Relaxed structures from a DFT study of interstitial N in SnO2 (P42/mnm)

They can include metastable forms and reference structures, such as a clean host or a free molecule. Learned potentials proposed many of the starting structures, and made any amorphous part.

A periodic cell (NO48Sn24, charge -1), relaxed in HSE06 with forces of up to 0.19 eV/Å left:
73
Lattice="9.5187 0 0 0 9.5187 0 0 0 9.6027" pbc="T T T"
O 1.47 1.349 0.001
O 6.242 1.417 0
O 8.083 3.282 0
N 3.135 3.425 0.002
Sn 0.186 4.671 0
Sn 4.79 4.753 0
O 6.276 6.16 0
O 1.201 6.548 0
O 3.342 8.016 0
O 8.065 8.031 0
Sn 0.026 9.44 0
Sn 4.812 9.451 0
O 3.878 0.874 1.588
O 8.61 0.879 1.605
Sn 2.365 2.296 1.623
Sn 7.178 2.356 1.595
O 5.694 3.792 1.605
O 8.653 5.616 1.591
O 3.961 5.753 1.637
Sn 2.386 7.099 1.588
Sn 7.192 7.064 1.602
O 5.713 8.524 1.609
O 0.953 8.599 1.643
O 0.764 3.597 1.713
O 1.516 1.369 3.241
O 6.236 1.392 3.186
O 3.301 3.284 3.203
O 8.008 3.275 3.237
Sn 4.779 4.723 3.2
Sn 9.509 4.695 3.21
O 1.498 6.134 3.186
O 6.281 6.147 3.213
O 3.292 8.035 3.209
O 8.077 8.02 3.199
Sn 0.012 9.484 3.209
Sn 4.775 9.461 3.196
O 3.894 0.897 4.802
O 8.607 0.884 4.801
Sn 7.107 2.315 4.801
Sn 2.42 2.353 4.801
O 0.918 3.772 4.802
O 5.652 3.773 4.802
O 3.874 5.665 4.801
O 8.64 5.659 4.801
Sn 2.383 7.086 4.802
Sn 7.169 7.099 4.802
O 0.903 8.516 4.801
O 5.694 8.535 4.802
O 1.517 1.369 6.362
O 6.236 1.392 6.417
O 3.3 3.284 6.401
O 8.008 3.275 6.366
Sn 4.78 4.723 6.403
Sn 9.509 4.695 6.393
O 1.499 6.133 6.418
O 6.282 6.147 6.391
O 3.292 8.035 6.393
O 8.078 8.02 6.404
Sn 0.013 9.485 6.394
Sn 4.775 9.461 6.407
O 0.762 3.595 7.89
O 3.877 0.873 8.014
O 8.611 0.879 7.997
Sn 2.365 2.296 7.982
Sn 7.179 2.356 8.008
O 5.694 3.792 7.998
O 8.653 5.616 8.012
O 3.962 5.753 7.966
Sn 2.386 7.099 8.015
Sn 7.192 7.064 8.001
O 5.713 8.524 7.995
O 0.953 8.599 7.96
O 2.316 4.598 9.6

A periodic cell (NO48Sn24, charge +1, net moment 2 μB), relaxed in HSE06 with forces of up to 0.65 eV/Å left:
73
Lattice="9.5187 0 0 0 9.5187 0 0 0 9.6027" pbc="T T T"
N 3.734 1.107 1.038
O 8.598 0.927 1.574
Sn 7.133 2.372 1.581
Sn 2.127 2.619 1.563
O 5.64 3.801 1.58
O 0.766 3.97 1.569
O 3.842 5.695 1.573
O 8.559 5.726 1.581
Sn 2.382 7.145 1.579
Sn 7.136 7.139 1.576
O 0.941 8.621 1.578
O 5.659 8.605 1.572
O 3.812 1.084 2.27
O 1.394 1.532 3.14
O 3.191 3.398 3.144
Sn 9.506 0.009 3.178
O 6.277 1.37 3.198
O 8.028 3.322 3.178
Sn 4.743 4.769 3.178
Sn 9.462 4.814 3.208
O 1.444 6.239 3.176
O 6.196 6.25 3.188
O 3.364 8.032 3.189
O 8.016 8.085 3.19
Sn 4.968 9.302 3.341
O 3.874 0.89 4.768
O 8.607 0.926 4.788
Sn 2.391 2.368 4.752
Sn 7.141 2.378 4.785
O 0.91 3.832 4.757
O 5.648 3.809 4.758
O 3.842 5.686 4.788
O 8.61 5.674 4.806
Sn 2.378 7.136 4.783
Sn 7.186 7.088 4.809
O 0.939 8.616 4.759
O 5.742 8.518 4.937
Sn 0.013 0 6.377
Sn 4.706 0.051 6.386
O 1.478 1.456 6.369
O 6.212 1.462 6.382
O 3.293 3.288 6.37
O 8.051 3.311 6.379
Sn 0.039 4.716 6.376
Sn 4.757 4.745 6.377
O 6.259 6.149 6.382
O 1.453 6.214 6.377
O 8.117 8.024 6.381
O 3.285 8.071 6.381
O 8.602 5.681 7.943
O 5.723 8.541 7.862
O 3.853 0.911 7.988
O 8.599 0.923 7.968
Sn 2.377 2.38 7.98
Sn 7.14 2.38 7.976
O 0.906 3.839 7.996
O 5.648 3.809 7.995
O 3.841 5.687 7.97
Sn 2.375 7.134 7.974
Sn 7.17 7.105 7.952
O 0.939 8.617 7.994
Sn 4.908 9.364 9.436
Sn 9.446 4.828 9.544
Sn 9.506 0.005 9.575
O 6.252 1.396 9.573
O 1.381 1.536 9.59
O 8.025 3.324 9.581
O 3.2 3.393 9.59
Sn 4.75 4.768 9.576
O 1.44 6.241 9.58
O 6.207 6.237 9.57
O 3.344 8.043 9.574
O 8.029 8.075 9.57

A periodic cell (NO48Sn24, charge +3), relaxed in DD-RSH-CAM with forces of up to 0.23 eV/Å left:
73
Lattice="9.5187 0 0 0 9.5187 0 0 0 9.6027" pbc="T T T"
O 3.326 3.292 0
O 8.09 3.285 0.004
O 1.49 6.225 0.022
O 6.236 6.232 0.004
O 8.095 8.109 0.017
O 3.251 8.134 0.281
N 2.392 9.024 0.475
O 1.498 8.648 1.223
O 3.833 0.908 1.568
O 8.639 0.873 1.624
Sn 2.37 2.43 1.596
Sn 7.165 2.415 1.631
O 5.725 3.829 1.607
O 0.971 3.942 1.627
O 3.94 5.57 1.61
O 8.619 5.695 1.6
Sn 7.154 7.143 1.603
O 5.682 8.613 1.578
Sn 2.399 6.693 1.755
O 3.267 7.975 3.137
O 1.447 1.429 3.164
O 6.222 1.432 3.19
O 8.06 3.243 3.229
O 3.314 3.284 3.205
Sn 4.833 4.711 3.24
Sn 9.446 4.724 3.232
O 6.236 6.239 3.2
O 8.12 8.086 3.183
Sn 4.742 9.491 3.203
Sn 9.396 0.146 3.339
O 1.352 6.213 3.302
O 3.799 0.872 4.795
Sn 2.382 2.381 4.808
Sn 7.059 2.365 4.829
O 0.89 3.801 4.795
O 5.671 3.844 4.838
O 3.829 5.695 4.777
O 8.547 5.66 4.803
Sn 7.136 7.149 4.813
Sn 2.395 7.187 4.805
O 0.922 8.647 4.77
O 5.652 8.589 4.811
O 8.543 0.962 4.899
O 1.391 6.21 6.307
O 1.477 1.447 6.416
O 6.15 1.482 6.433
O 3.302 3.313 6.408
O 8.014 3.33 6.379
Sn 9.479 4.732 6.379
Sn 4.722 4.81 6.403
O 6.198 6.244 6.415
O 8.079 8.06 6.408
Sn 0.032 9.502 6.404
Sn 4.727 9.513 6.422
O 3.241 8.047 6.458
O 8.538 0.973 7.885
Sn 2.228 6.996 7.895
Sn 2.373 2.408 8.001
Sn 7.133 2.465 7.958
O 0.944 3.906 7.984
O 5.671 3.874 7.981
O 8.627 5.705 8.009
Sn 7.152 7.137 8.001
O 5.672 8.597 8.033
O 3.828 0.893 8.07
O 3.812 5.73 8.052
O 0.92 8.613 8.058
Sn 9.342 0.188 9.48
Sn 4.965 0.147 9.595
O 6.353 1.518 9.6
O 1.278 1.641 9.595
Sn 4.825 4.72 9.588
Sn 9.499 4.741 9.597

A periodic cell (NO48Sn24, charge +2, net moment 1 μB), relaxed in DD-RSH-CAM with forces of up to 0.21 eV/Å left:
73
Lattice="9.5187 0 0 0 9.5187 0 0 0 9.6027" pbc="T T T"
Sn 4.719 0.013 0.02
O 3.198 3.251 0.04
O 8.034 3.331 0.017
Sn 4.706 4.747 0.003
Sn 9.499 4.81 0.038
O 6.136 6.191 0.01
O 7.903 7.963 0.007
O 3.258 8.069 0.007
O 6.259 1.437 0.057
N 0.671 1.81 0.791
O 9.117 1.16 1.228
O 3.78 0.982 1.614
Sn 7.032 2.527 1.593
O 5.573 3.866 1.628
O 3.796 5.648 1.623
O 8.528 5.692 1.626
Sn 2.382 7.114 1.62
Sn 7.034 7.098 1.627
O 0.86 8.534 1.572
O 5.623 8.601 1.61
O 1.027 4.084 1.688
Sn 2.443 2.563 1.787
O 6.276 1.44 3.145
O 8.044 8.127 3.148
Sn 4.728 0.023 3.21
O 8.081 3.281 3.161
Sn 9.497 4.829 3.247
O 6.196 6.241 3.241
O 1.432 6.288 3.249
O 3.27 8.083 3.207
O 1.479 1.448 3.262
Sn 4.748 4.81 3.259
Sn 0.126 9.416 3.254
O 3.32 3.349 3.352
O 8.623 0.899 4.737
O 3.83 0.939 4.821
Sn 7.159 2.365 4.79
O 0.879 3.832 4.825
O 5.711 3.83 4.795
O 3.86 5.687 4.844
O 8.564 5.703 4.829
Sn 2.406 7.121 4.834
Sn 7.134 7.188 4.806
O 5.67 8.624 4.795
Sn 2.335 2.366 4.869
O 0.94 8.572 4.858
Sn 4.751 0.009 6.41
Sn 9.468 0.005 6.374
O 6.223 1.451 6.394
O 3.301 3.31 6.4
O 8.072 3.258 6.42
Sn 4.791 4.714 6.407
Sn 9.5 4.759 6.43
O 1.49 6.159 6.41
O 6.184 6.201 6.378
O 3.321 8.046 6.418
O 8.01 8.055 6.419
O 1.428 1.459 6.454
O 0.909 8.464 7.865
O 8.535 0.786 8.006
O 3.805 0.948 8.032
Sn 7.148 2.335 8.01
Sn 2.407 2.438 7.96
O 5.648 3.781 8.038
O 3.825 5.616 8.007
O 8.566 5.682 8.018
Sn 2.421 7.086 7.986
Sn 7.025 7.075 7.976
O 5.639 8.607 8.022
O 0.897 3.816 8.064
O 1.231 1.186 9.396
Sn 9.448 9.079 9.43
O 1.416 6.277 9.595

A periodic cell (NO48Sn24, net moment 1 μB), relaxed in DD-RSH-CAM with forces of up to 0.35 eV/Å left:
73
Lattice="9.5187 0 0 0 9.5187 0 0 0 9.6027" pbc="T T T"
O 1.483 1.402 0.007
O 3.327 3.258 0.005
O 8.051 3.284 0.001
Sn 4.779 4.736 0.002
Sn 9.491 4.775 0.017
O 1.469 6.204 0.018
O 3.298 8.058 0.029
O 3.831 0.912 1.58
O 8.603 0.901 1.579
Sn 7.124 2.336 1.585
Sn 2.386 2.351 1.591
O 0.925 3.798 1.563
O 5.68 3.82 1.604
O 3.813 5.641 1.582
O 8.588 5.667 1.58
Sn 2.371 7.111 1.623
Sn 7.123 7.137 1.579
O 0.902 8.564 1.609
O 5.661 8.608 1.596
Sn 0.028 4.66 3.13
O 6.074 6.294 3.122
Sn 4.7 0.016 3.176
O 1.452 1.444 3.194
O 6.193 1.444 3.196
O 8.069 3.221 3.17
O 3.277 3.287 3.199
Sn 4.738 4.751 3.187
O 1.464 6.165 3.218
O 3.266 8.048 3.219
O 7.982 8.121 3.171
Sn 9.504 9.502 3.193
N 8.33 5.748 4.429
O 3.818 0.935 4.803
O 8.6 0.913 4.795
Sn 2.369 2.357 4.802
Sn 7.136 2.367 4.79
O 0.9 3.804 4.802
O 5.688 3.84 4.79
O 3.847 5.665 4.799
Sn 2.361 7.098 4.838
Sn 6.946 7.247 4.756
O 0.905 8.571 4.811
O 5.579 8.653 4.787
O 9.158 6.115 5.373
Sn 4.735 0.019 6.415
O 1.45 1.451 6.413
O 6.22 1.463 6.395
O 3.278 3.29 6.413
O 8.099 3.302 6.387
Sn 4.75 4.748 6.405
O 6.19 6.225 6.388
O 3.296 8.079 6.409
O 7.929 8.147 6.379
Sn 9.493 9.496 6.401
Sn 0.186 4.613 6.537
O 1.686 6.084 6.513
O 3.851 0.904 8.016
O 8.61 0.92 8.003
Sn 2.411 2.321 8.025
Sn 7.155 2.377 7.991
O 5.692 3.818 7.988
O 8.636 5.643 8.01
O 3.896 5.673 8.034
Sn 2.431 7.137 8.04
Sn 7.15 7.116 7.972
O 0.904 8.56 7.988
O 5.661 8.581 7.992
O 0.962 3.754 8.123
O 6.217 1.444 9.582
O 6.234 6.205 9.583
O 8.048 8.047 9.58
Sn 0.001 9.488 9.595
Sn 4.78 9.49 9.599

A periodic cell (NO48Sn24, charge -1), relaxed in DD-RSH-CAM with forces of up to 0.32 eV/Å left:
73
Lattice="9.5187 0 0 0 9.5187 0 0 0 9.6027" pbc="T T T"
O 1.46 1.351 0.001
O 6.243 1.421 0
O 8.092 3.27 0
N 3.14 3.409 0.001
Sn 0.196 4.671 0
Sn 4.783 4.755 0
O 6.269 6.168 0
O 1.237 6.527 0
O 3.345 8.017 0
O 8.07 8.022 0
Sn 0.02 9.444 0
Sn 4.808 9.456 0
O 3.874 0.865 1.592
O 8.609 0.876 1.609
Sn 2.362 2.297 1.623
Sn 7.176 2.357 1.595
O 5.701 3.804 1.605
O 8.655 5.615 1.589
O 3.947 5.737 1.639
Sn 2.387 7.104 1.588
Sn 7.192 7.064 1.601
O 5.713 8.532 1.607
O 0.943 8.598 1.641
O 0.779 3.619 1.718
O 1.507 1.377 3.237
O 6.235 1.4 3.188
O 3.303 3.271 3.208
O 8.016 3.268 3.235
Sn 4.777 4.72 3.2
Sn 9.511 4.7 3.21
O 1.494 6.15 3.188
O 6.275 6.155 3.211
O 3.296 8.032 3.208
O 8.075 8.013 3.201
Sn 0.009 9.48 3.211
Sn 4.778 9.464 3.197
O 3.888 0.886 4.802
O 8.606 0.879 4.801
Sn 2.417 2.349 4.801
Sn 7.111 2.319 4.801
O 0.919 3.779 4.802
O 5.66 3.784 4.802
O 8.632 5.65 4.801
O 3.871 5.658 4.801
Sn 2.385 7.088 4.802
Sn 7.166 7.096 4.802
O 0.908 8.526 4.802
O 5.695 8.54 4.801
O 1.508 1.377 6.366
O 6.235 1.4 6.415
O 3.302 3.271 6.395
O 8.015 3.268 6.368
Sn 4.777 4.72 6.403
Sn 9.511 4.699 6.393
O 1.495 6.149 6.416
O 6.275 6.155 6.393
O 3.296 8.032 6.394
O 8.076 8.014 6.403
Sn 0.009 9.481 6.393
Sn 4.779 9.464 6.405
O 0.777 3.617 7.885
O 3.873 0.864 8.01
O 8.609 0.876 7.994
Sn 2.362 2.297 7.983
Sn 7.177 2.357 8.008
O 5.7 3.803 7.998
O 8.655 5.615 8.014
O 3.947 5.737 7.963
Sn 2.387 7.104 8.015
Sn 7.192 7.065 8.001
O 5.713 8.531 7.996
O 0.944 8.598 7.962
O 2.318 4.574 9.6

A periodic cell (NO48Sn24, charge +1, net moment 2 μB), relaxed in DD-RSH-CAM with forces of up to 0.30 eV/Å left:
73
Lattice="9.5187 0 0 0 9.5187 0 0 0 9.6027" pbc="T T T"
N 3.743 1.07 1.028
O 8.597 0.924 1.575
Sn 7.137 2.376 1.58
Sn 2.127 2.624 1.578
O 5.643 3.808 1.58
O 0.77 3.977 1.574
O 3.837 5.687 1.575
O 8.555 5.724 1.579
Sn 2.379 7.139 1.576
Sn 7.133 7.142 1.576
O 0.941 8.624 1.578
O 5.655 8.615 1.575
O 3.796 1.079 2.239
O 1.389 1.541 3.15
Sn 9.505 0.009 3.179
O 6.269 1.385 3.194
O 8.03 3.318 3.179
O 3.195 3.393 3.155
Sn 4.745 4.772 3.18
Sn 9.455 4.821 3.206
O 1.442 6.244 3.178
O 6.202 6.248 3.187
O 3.359 8.027 3.186
O 8.025 8.075 3.188
Sn 4.947 9.324 3.337
O 3.868 0.891 4.772
O 8.606 0.92 4.789
Sn 2.383 2.376 4.764
Sn 7.143 2.378 4.784
O 0.906 3.844 4.758
O 5.653 3.817 4.76
O 3.841 5.681 4.788
O 8.604 5.674 4.807
Sn 2.378 7.135 4.783
Sn 7.179 7.096 4.808
O 0.938 8.618 4.76
O 5.741 8.529 4.919
Sn 0.012 -0.001 6.377
Sn 4.713 0.044 6.379
O 1.475 1.462 6.375
O 6.216 1.464 6.38
O 3.293 3.286 6.376
O 8.055 3.306 6.378
Sn 0.037 4.718 6.378
Sn 4.758 4.746 6.378
O 1.452 6.216 6.377
O 6.255 6.16 6.381
O 8.114 8.023 6.381
O 3.289 8.062 6.38
O 8.601 5.675 7.948
O 5.732 8.54 7.855
O 3.858 0.9 7.979
O 8.604 0.921 7.97
Sn 2.377 2.379 7.985
Sn 7.143 2.38 7.974
O 0.906 3.845 8.001
O 5.654 3.818 7.996
O 3.839 5.678 7.97
Sn 2.375 7.132 7.972
Sn 7.174 7.102 7.953
O 0.936 8.618 7.995
Sn 4.917 9.355 9.424
Sn 9.505 0.006 9.576
O 6.254 1.401 9.569
O 1.39 1.537 9.601
O 8.029 3.318 9.579
O 3.21 3.376 9.601
Sn 4.75 4.771 9.577
Sn 9.448 4.825 9.551
O 1.441 6.242 9.578
O 6.204 6.246 9.571
O 3.348 8.032 9.569
O 8.027 8.074 9.571

A periodic cell (NO48Sn24, charge +1), relaxed in HSE06 with forces of up to 1.06 eV/Å left:
73
Lattice="9.5187 0 0 0 9.5187 0 0 0 9.6027" pbc="T T T"
N 3.649 1.115 1.172
Sn 2.143 2.614 1.512
O 8.588 0.926 1.567
Sn 7.144 2.386 1.582
O 5.642 3.806 1.576
O 0.784 3.973 1.552
O 3.834 5.691 1.566
O 8.561 5.718 1.584
Sn 2.373 7.134 1.582
Sn 7.142 7.135 1.574
O 0.95 8.633 1.575
O 5.675 8.6 1.573
O 3.799 0.978 2.34
O 1.4 1.53 3.116
O 3.224 3.363 3.117
Sn 9.505 0.017 3.173
O 6.257 1.384 3.191
O 8.036 3.32 3.179
Sn 4.741 4.772 3.172
Sn 9.478 4.8 3.198
O 1.44 6.241 3.179
O 6.191 6.259 3.192
O 3.373 8.024 3.189
O 8.016 8.087 3.192
Sn 5.035 9.242 3.371
Sn 2.407 2.351 4.729
O 0.929 3.828 4.746
O 3.89 0.869 4.774
O 8.596 0.924 4.781
Sn 7.137 2.379 4.785
O 5.657 3.818 4.752
O 3.836 5.684 4.78
O 8.618 5.661 4.799
Sn 2.38 7.141 4.786
Sn 7.202 7.075 4.815
O 0.94 8.619 4.752
O 5.772 8.504 4.991
O 1.472 1.458 6.347
O 3.3 3.287 6.347
Sn 0.009 0.004 6.371
Sn 4.706 0.052 6.412
O 6.206 1.469 6.387
O 8.058 3.308 6.374
Sn 0.046 4.713 6.369
Sn 4.754 4.75 6.37
O 1.451 6.218 6.373
O 6.259 6.152 6.387
O 8.124 8.02 6.387
O 3.29 8.072 6.387
Sn 2.368 2.39 7.949
O 8.595 5.684 7.934
O 5.713 8.563 7.906
O 3.834 0.925 8.006
O 8.575 0.914 7.962
Sn 7.138 2.387 7.976
O 5.656 3.821 7.984
O 0.908 3.85 7.991
O 3.845 5.702 7.963
Sn 2.372 7.139 7.974
Sn 7.16 7.118 7.961
O 0.937 8.62 7.984
O 1.358 1.538 9.541
O 3.22 3.402 9.541
Sn 9.444 4.833 9.538
Sn 4.871 9.405 9.478
Sn 9.5 0.007 9.565
O 6.211 1.438 9.593
O 8.031 3.325 9.576
Sn 4.752 4.777 9.566
O 1.435 6.246 9.575
O 6.209 6.235 9.573
O 3.318 8.066 9.592
O 8.041 8.069 9.574

A periodic cell (NO48Sn24, charge +2, net moment 1 μB), relaxed in HSE06 with forces of up to 0.35 eV/Å left:
73
Lattice="9.5187 0 0 0 9.5187 0 0 0 9.6027" pbc="T T T"
O 1.398 1.508 0.02
Sn 4.883 4.849 0.009
O 3.523 2.849 0.349
N 4.236 1.79 0.809
O 3.808 5.642 1.549
O 8.687 0.99 1.611
Sn 7.191 2.399 1.562
O 5.727 3.875 1.589
O 0.84 4.008 1.592
O 8.559 5.756 1.592
Sn 2.391 7.178 1.581
Sn 7.111 7.181 1.599
O 0.931 8.637 1.593
O 5.627 8.691 1.565
O 3.565 1.147 1.762
Sn 1.914 2.426 1.763
O 6.194 1.481 3.134
O 3.172 3.348 3.182
O 8.07 3.331 3.185
Sn 4.709 4.744 3.194
Sn 9.454 4.875 3.228
O 6.151 6.247 3.171
O 1.46 6.264 3.182
O 3.322 8.103 3.172
O 7.992 8.073 3.193
Sn 4.815 9.494 3.243
Sn 9.464 9.467 3.218
O 1.332 1.453 3.35
O 3.843 0.959 4.749
O 8.533 0.887 4.794
Sn 2.392 2.436 4.827
Sn 7.141 2.397 4.772
O 5.638 3.817 4.784
O 0.923 3.888 4.781
O 3.823 5.669 4.809
O 8.579 5.716 4.829
Sn 2.389 7.145 4.793
Sn 7.09 7.106 4.798
O 0.906 8.569 4.788
O 5.691 8.597 4.806
Sn 4.745 0.048 6.338
O 1.441 1.438 6.347
O 6.213 1.496 6.38
O 8.085 3.335 6.372
Sn 4.746 4.737 6.414
Sn 0.052 4.761 6.398
O 1.483 6.227 6.41
O 6.205 6.182 6.41
O 8.064 8.041 6.362
O 3.319 8.072 6.382
Sn 9.505 9.493 6.37
O 3.287 3.278 6.468
Sn 7.186 7.145 7.947
O 5.722 8.569 7.852
O 3.834 0.909 7.959
O 8.673 0.955 7.952
Sn 2.285 2.265 7.956
Sn 7.21 2.399 7.957
O 5.659 3.803 8.045
O 8.616 5.701 7.96
Sn 2.404 7.17 7.995
O 0.943 8.623 7.996
O 0.993 3.858 8.06
O 3.807 5.617 8.056
Sn 4.944 9.454 9.426
O 6.49 1.32 9.519
O 8.074 3.37 9.575
Sn 9.476 4.867 9.576
O 1.454 6.281 9.592
O 6.228 6.317 9.573
O 3.362 8.123 9.592
O 8.019 8.102 9.585
Sn 9.486 9.51 9.582

A periodic cell (NO48Sn24, charge +1), relaxed in DD-RSH-CAM with forces of up to 1.00 eV/Å left:
73
Lattice="9.5187 0 0 0 9.5187 0 0 0 9.6027" pbc="T T T"
N 3.652 1.123 1.173
Sn 2.142 2.617 1.516
O 8.59 0.924 1.566
Sn 7.14 2.382 1.582
O 5.64 3.809 1.576
O 0.78 3.968 1.553
O 3.84 5.693 1.566
O 8.566 5.717 1.583
Sn 2.376 7.138 1.581
Sn 7.146 7.131 1.571
O 0.942 8.63 1.576
O 5.674 8.598 1.572
O 3.807 0.981 2.348
O 1.403 1.532 3.118
O 3.217 3.366 3.119
Sn 9.507 0.018 3.172
O 6.263 1.38 3.195
O 8.032 3.317 3.177
Sn 4.74 4.77 3.172
Sn 9.481 4.797 3.199
O 1.446 6.24 3.176
O 6.194 6.263 3.19
O 3.373 8.022 3.193
O 8.008 8.088 3.191
Sn 5.03 9.246 3.363
Sn 2.406 2.353 4.73
O 3.893 0.867 4.784
O 8.599 0.923 4.781
Sn 7.137 2.381 4.785
O 0.922 3.831 4.752
O 5.653 3.821 4.752
O 3.84 5.684 4.781
O 8.62 5.663 4.791
Sn 2.377 7.141 4.785
Sn 7.204 7.073 4.819
O 0.933 8.619 4.753
O 5.766 8.504 4.975
O 1.476 1.459 6.349
O 3.295 3.287 6.349
Sn 0.009 0.004 6.372
Sn 4.713 0.045 6.411
O 6.21 1.469 6.386
O 8.054 3.307 6.374
Sn 0.036 4.722 6.369
Sn 4.755 4.75 6.372
O 1.456 6.219 6.374
O 6.26 6.154 6.385
O 8.118 8.022 6.385
O 3.284 8.071 6.387
O 8.598 5.684 7.943
O 5.711 8.561 7.91
O 3.84 0.922 7.998
O 8.578 0.915 7.964
Sn 2.367 2.392 7.953
Sn 7.135 2.388 7.975
O 5.652 3.823 7.984
O 0.902 3.851 7.983
O 3.848 5.704 7.963
Sn 2.37 7.141 7.976
Sn 7.161 7.115 7.956
O 0.931 8.62 7.985
O 1.367 1.536 9.545
O 3.215 3.4 9.542
Sn 9.448 4.829 9.538
Sn 4.872 9.405 9.474
Sn 9.504 0.009 9.565
O 6.213 1.437 9.591
O 8.026 3.323 9.577
Sn 4.749 4.774 9.564
O 1.44 6.246 9.577
O 6.215 6.232 9.572
O 3.317 8.069 9.591
O 8.04 8.067 9.572

A periodic cell (NO48Sn24, charge +2, net moment 1 μB), relaxed in DD-RSH-CAM with forces of up to 0.20 eV/Å left:
73
Lattice="9.5187 0 0 0 9.5187 0 0 0 9.6027" pbc="T T T"
Sn 4.867 0.148 0.008
O 1.52 6.155 0.028
O 2.781 8.298 0.372
N 1.709 8.949 0.809
O 5.64 8.575 1.544
O 8.7 0.871 1.56
O 3.864 0.952 1.583
Sn 2.4 2.43 1.563
Sn 7.193 2.367 1.598
O 5.762 3.811 1.591
O 0.964 3.898 1.608
O 3.995 5.583 1.594
O 8.641 5.689 1.594
Sn 7.18 7.152 1.58
Sn 2.45 6.699 1.773
O 1.149 8.325 1.807
O 1.483 1.436 3.139
Sn 9.491 0.058 3.243
O 6.25 1.402 3.165
O 8.073 3.237 3.196
O 3.332 3.302 3.185
Sn 4.873 4.695 3.227
Sn 9.477 4.706 3.217
O 6.26 6.227 3.182
O 3.363 7.925 3.197
O 8.093 8.087 3.171
Sn 4.751 9.474 3.193
O 1.471 6.084 3.338
O 0.952 8.598 4.749
O 3.826 0.878 4.783
O 8.597 0.93 4.803
Sn 7.107 2.334 4.796
Sn 2.398 2.379 4.773
O 0.89 3.779 4.794
O 5.714 3.821 4.825
O 3.888 5.676 4.784
O 8.577 5.667 4.785
Sn 2.43 7.144 4.829
Sn 7.147 7.148 4.793
O 5.675 8.59 4.809
O 1.44 6.192 6.345
Sn 0.045 9.505 6.334
O 1.501 1.452 6.378
O 6.188 1.451 6.409
O 3.334 3.323 6.374
O 8.038 3.308 6.359
Sn 9.493 4.742 6.369
Sn 4.765 4.808 6.397
O 6.228 6.244 6.408
O 8.068 8.078 6.382
Sn 4.74 9.504 6.413
O 3.275 8.038 6.466
O 8.578 0.97 7.851
Sn 7.15 2.43 7.944
Sn 2.253 7.037 7.949
O 0.901 8.587 7.942
O 3.817 0.902 8.042
Sn 2.401 2.45 7.956
O 0.948 3.908 7.955
O 5.702 3.861 7.962
O 8.629 5.703 7.996
Sn 7.17 7.162 7.993
O 3.854 5.747 8.055
O 5.623 8.578 8.058
Sn 9.455 0.183 9.416
O 1.353 1.705 9.515
O 6.326 1.487 9.575
O 3.371 3.312 9.577
O 8.102 3.268 9.58
Sn 4.865 4.719 9.576
Sn 9.516 4.734 9.583
O 6.276 6.222 9.593
O 8.118 8.121 9.589

A periodic cell (NO48Sn24, charge +2, atomic moments summing to 0.8 μB), relaxed in r2SCAN with forces of up to 0.23 eV/Å left:
73
Lattice="9.5187 0 0 0 9.5187 0 0 0 9.6027" pbc="T T T"
Sn 4.833 0.108 0.01
O 1.494 6.163 0.021
O 2.867 8.28 0.34
N 1.804 9.01 0.809
O 8.685 0.872 1.569
O 3.873 0.973 1.592
Sn 7.174 2.338 1.597
Sn 2.402 2.435 1.562
O 5.757 3.793 1.59
O 1.012 3.95 1.614
O 4.026 5.62 1.587
O 8.634 5.691 1.592
Sn 7.179 7.151 1.582
O 5.638 8.553 1.552
Sn 2.416 6.657 1.765
O 1.142 8.322 1.759
O 1.486 1.435 3.13
Sn 9.505 0.053 3.237
O 6.24 1.379 3.171
O 8.071 3.228 3.19
O 3.335 3.323 3.182
Sn 4.881 4.697 3.226
Sn 9.459 4.703 3.218
O 6.266 6.217 3.183
O 3.338 7.935 3.172
O 8.111 8.084 3.172
Sn 4.737 9.464 3.195
O 1.434 6.098 3.362
O 3.808 0.879 4.784
O 8.598 0.933 4.802
Sn 7.105 2.326 4.796
Sn 2.399 2.387 4.768
O 0.885 3.77 4.794
O 5.72 3.817 4.833
O 3.887 5.69 4.775
O 8.562 5.666 4.792
Sn 2.435 7.152 4.832
Sn 7.148 7.154 4.792
O 0.968 8.602 4.75
O 5.665 8.573 4.808
Sn 0.051 9.511 6.337
O 6.176 1.437 6.409
O 1.496 1.456 6.38
O 3.341 3.329 6.368
O 8.045 3.302 6.361
Sn 9.492 4.746 6.373
Sn 4.762 4.817 6.396
O 1.435 6.2 6.352
O 6.229 6.243 6.411
O 8.077 8.085 6.384
Sn 4.734 9.503 6.413
O 3.281 8.05 6.47
O 8.564 0.96 7.851
Sn 7.141 2.42 7.947
O 3.787 0.893 8.045
Sn 2.402 2.451 7.956
O 0.966 3.918 7.953
O 5.702 3.85 7.954
O 8.621 5.706 7.997
Sn 2.27 7.051 7.964
Sn 7.173 7.167 7.998
O 0.916 8.599 7.963
O 3.859 5.756 8.064
O 5.61 8.552 8.057
Sn 9.458 0.187 9.433
O 1.302 1.747 9.523
O 6.312 1.452 9.569
O 3.375 3.316 9.573
O 8.101 3.254 9.585
Sn 4.873 4.715 9.574
Sn 9.507 4.721 9.581
O 6.288 6.206 9.592
O 8.131 8.124 9.597
